First-principles data

AgNi₃Fe₂ (P4/mmm, No. 123) | vdW-DF-cx | net spin moment: 1.14 μ_B/atom
HfVSe2Te2 (P2/m) | HSE06+D3(BJ) | net spin moment: 0.24 μ_B/atom
MnCrCaP₂ (I4̄m2, No. 119), +3% biaxial strain in the (100) plane | HSE06 | net spin moment: 1.29 μ_B/atom
NbCo3 (Fmmm) | GGA-PBEsol | net spin moment: 0.49 μ_B/atom [experiment: NbCo3 (C15, Fd-3m): saturation moment per atom = 0.128 μB]
RuLu₂LiO₆ (P2₁/c, No. 14), -0.8% uniaxial strain along [010] | HISS | net spin moment: 0.30 μ_B/atom
ThCr2Si2-type Co₂LaP₂, at 6 GPa | r2SCAN+rVV10 | net spin moment: 0.26 μ_B/atom [experiment: Co2LaP2 (I4/mmm): net moment = 0.184 μB/atom (at 2 K, from Arrott plots of the magnetisation, on a single crystal)]
VTiS₂Te₂ (P6̄m2, No. 187), on the lattice of TiMoS2Te2 | vdW-DF-C09 | net spin moment: 0.14 μ_B/atom
MnCrB2 (Amm2) | GGA-PBEsol | net spin moment: 0.45 μ_B/atom